Calculated properties

Task: estimate the DFT (PBEsol) result for a sheet of SnZrS2Se2.
Answer: avg. NN distance r_NN 2.608 Å, thickness t measured between outermost atomic centres 3.289 Å, lattice parameter a 3.659 Å, lattice parameter b 6.498 Å and average of the 6 shortest interatomic distances from the Zr site 2.643 Å

Task: estimate the optPBE-vdW result for TaV2Ge2 [P4/mbm].
Answer: average DOS within approximately ±0.2 eV of the Fermi level 0.910 states/eV per atom

Task: estimate the mBJ result for Cs2YBiS4 [P2/m].
Answer: directionally averaged hole effective mass (harmonic mean) 0.631 m_0

Task: estimate the DFT (r2SCAN) result for InB2NAs2 [P3m1].
Answer: formation energy 0.14 eV per atom

Q: What does DFT (r2SCAN) give for TaNbMo8 [P4/m] ((100) plane strained biaxially by +0.5%)?
A: The average DOS within approximately ±0.2 eV of the Fermi level is 0.465 states/eV per atom, the elastic strain energy is 0.882 meV per atom and the half-trace of the in-plane stress tensor (compression negative) is 1.885 GPa.

Q: What does vdW-DF-cx give for WReSeTe3 [P3m1]?
A: The cell volume per atom is 23.5 Å^3/atom.

Q: What does DFT (r2SCAN) give for PdHgIn4 [P4/mmm] (on the lattice of PdZnIn4)?
A: The average DOS within approximately ±0.2 eV of the Fermi level is 0.326 states/eV per atom.

Task: estimate the HSE12s result for Zr2WSi2 [P4/mbm].
Answer: cell volume per atom 16.8 Å^3/atom

Task: estimate the DFT (r2SCAN) result for ScRhGe [P-62m] ([11-20] axis strained uniaxially by +0.8%).
Answer: lattice parameter a 6.668 Å, lattice parameter c 3.828 Å, density ρ 7.417 g/cm^3, avg. NN distance r_NN 2.612 Å, shortest bond length from Rh to its first coordination sphere 2.513 Å and first-shell Rh bond distance (max.) 3.111 Å
Measurements on unstrained ScRhGe (P-62m) find a = 6.672, c = 3.794 Å.

Q: What does PET-OMAD-S (machine-learned potential) give for MoSn2 [P6222]?
A: The cell volume per atom is 20.3 Å^3/atom.

Q: What does DFT (PBEsol) give for Mg4Hg3S6Se [R3m]?
A: The cell volume per atom is 24.3 Å^3/atom.

Task: estimate the rev-vdW-DF2 result for LaHI2 [P63/mmc].
Answer: cell volume per atom 29.6 Å^3/atom

Task: estimate the DFT (PBEsol) result for RuPt2Al4 [C2/m].
Answer: average DOS within approximately ±0.2 eV of the Fermi level 0.438 states/eV per atom, spin polarization near E_F -1.23 % and largest on-site spin moment 0.272 Bohr magnetons

Task: estimate the MS-PBEl result for Co5Al [P-62m].
Answer: magnetic moment per atom 1.32 μ_B/atom

Q: What does hybrid DFT (HSE06) give for In7Te10 [R32] (at 6 GPa)?
A: The calculated lowest direct band-gap energy E_dir is 1.675 eV.

Q: What does MACE-MPA-0 (machine-learned potential) give for Ba5Sb2OSe [P4/mmm]?
A: The second-order elastic constant C44 is 15.19 GPa, the ν (Hill average) is 0.257, the polycrystalline longitudinal sound velocity is 3.392 km/s, the shear sound speed (polycrystalline) is 1.939 km/s and the Debye characteristic temperature from elastic data is 190.7 K.